DFT results

CaF2 (calcium fluoride) [No. 225] by GW (G₀W₀@PBE) => calculated Eg 10.62 eV [measured: band gap 12.0 eV (298 K)]
MnCoSiO4 [No. 62] by DFT (r2SCAN) => largest local spin magnetic moment μ_spin 4.540 Bohr magnetons
SnGeS2Se2 [P3m1] by rVV10 => formation energy from the elements -0.26 eV atom⁻¹
Mn5Ni10In4Sb [R-3m] by DFT (PBE) => average volume per atom 13.8 Å3/atom
ordered Cd0.5Zn0.5O [No. 26] by B3LYP => calculated lowest direct bandgap 1.914 eV
NbGe2 (niobium digermanide) [No. 139] by PET-MAD-S 1.6 (machine-learned potential) => single-crystal elastic constant C44 157.4 GPa
Mn3InC [No. 221] by WC => density of states N(E) averaged over approximately EF ± 0.2 eV 0.831 states/eV per atom, spin polarisation in the vicinity of the Fermi level -37.97 %, largest local spin magnetic moment μ_spin 1.373 Bohr magnetons
rhodochrosite (manganese carbonate) [No. 167], (10-10) biaxial strain, ε = -1% by LDA+U (remark: doubtful) => directionally averaged hole effective mass (harmonic mean) 2.144 m0
MnTe2 (manganese ditelluride) [No. 205] by DFT (PBE) => density of states N(E) averaged over approximately EF ± 0.4 eV 0.721 states/eV per atom, spin polarisation in the vicinity of the Fermi level -22.42 %, largest local spin magnetic moment μ_spin 3.294 Bohr magnetons [measured: ordered moment 4.28 μB (for Mn, at 4 K)]
CuTaS3 [No. 62], +1.5% (001) biaxial strain, out-of-plane dimension fixed by DFT (r2SCAN) => ⟨dNN⟩ 2.280 Å, smallest first-neighbour distance of sulfur 2.271 Å, distance from sulfur to the furthest atom in its first coordination sphere 2.775 Å
YCu4Al8 [No. 139], (001) biaxial strain, ε = +1.5% by DFT (r2SCAN) => calculated Eg 0.00 eV
FeCo2Ni [No. 123] by RPBE => density of states N(E) averaged over approximately EF ± 0.2 eV 1.197 states/eV per atom, average band velocity magnitude at EF 2.612 10⁵ m/s, spin polarisation in the vicinity of the Fermi level -75.17 %, largest local spin magnetic moment μ_spin 2.672 Bohr magnetons
Cs3AuTe [No. 194] by rSCAN => calculated lowest direct bandgap 2.278 eV
Mn2AgO4 [No. 227] by PBE+U => magnetization M 1.00 Bohr magnetons per atom
InCu7O4 [No. 10] by PBE+U => calculated Eg 0.54 eV
Nb2SnO6 [No. 164] by SevenNet-0 (machine-learned potential) => lowest optical-branch frequency at the BZ center (negative for an imaginary mode) 13.61 cm-1
In2GaAlS6 [No. 146] by HSE06@PBE => calculated Eg 1.55 eV
ordered In1.5Al0.5O3 [No. 146] by DFT (PBE) => electron effective mass 0.20 m0
SrCoNiF7 [No. 5] by PBE+U => lattice constant a 10.80 Å, b-axis lattice constant 9.890 Å, unit-cell parameter c 5.428 Å, conventional unit cell angle β 118.5 deg
Sn3CGe2 [P3m1] by DFT (PBEsol) => Voigt–Reuss–Hill shear modulus 33.15 GPa, polycrystalline Young's modulus (Hill) 84.83 GPa, single-crystal elastic constant C11 106.2 GPa, single-crystal elastic constant C12 43.03 GPa, single-crystal elastic constant C13 35.79 GPa, single-crystal elastic constant C33 137.3 GPa
NaAg4Sb2 [No. 166] by PET-OMAD-S (machine-learned potential) => single-crystal elastic constant C44 9.63 GPa, Poisson's ratio (Voigt–Reuss–Hill average) 0.358, vL (polycrystal) 2.849 km/s, isotropic aggregate VS 1.340 km/s, Debye temperature ΘD from the average sound velocity 160.4 K
Ba2TiSnO6 [No. 123], (110) biaxial strain, ε = -2.25% by PBE0 => calculated Eg 4.04 eV
Fe3Si (triiron silicide) [No. 223] by PET-OMat-S (machine-learned potential) => formation energy from the elements -0.28 eV atom⁻¹ [measured: Fe3Si (Fm-3m): formation enthalpy -93.8 kJ/mol (298 K)]
RuCo2NiSi8 [No. 160] by WC (remark: doubtful: it includes the strain energy of another functional's geometry) => formation energy from the elements -0.47 eV atom⁻¹
Hf2CAl [Imm2] by DFT (r2SCAN) => density of states N(E) averaged over approximately EF ± 0.2 eV 0.564 states/eV per atom, average band velocity magnitude at EF 3.037 10⁵ m/s
ZrSnS3Se [P3m1] by DFT-LDA (remark: doubtful: it includes the strain energy of another functional's geometry) => formation energy from the elements -1.01 eV atom⁻¹
NaGaSe2 [I4/mcm] by DFT (PBEsol) => average volume per atom 22.4 Å3/atom
PdNiZn2 [No. 123], uniaxial [110] strain of -1.6% by DFT (PBE) => strain averaged over the two transverse directions 0.843 %
MoTaW2 [No. 123] by SevenNet-0 (machine-learned potential) => Voigt–Reuss–Hill shear modulus 49.24 GPa, polycrystalline Young's modulus (Hill) 139.6 GPa, single-crystal elastic constant C11 357.3 GPa, single-crystal elastic constant C12 243.2 GPa, single-crystal elastic constant C13 249.4 GPa, single-crystal elastic constant C33 335.6 GPa
Pb3ZrTi2O9 [No. 99], uniaxial [001] strain of +2.4% by PBE0 => calculated Eg 3.91 eV
1T'-TaTe2 [C2/m], -1% biaxial strain in the (001) plane by r2SCAN+D3(BJ) => distance from tantalum to the furthest atom in its first coordination sphere 2.910 Å, lattice strain perpendicular to the (001) planes 0.408 %
GeI4 [P-43m] by r2SCAN+D3(BJ) (remark: doubtful) => average volume per atom 45.2 Å3/atom [measured: GeI4 (Pa-3): volume 42.02 Å³/atom (diffraction)]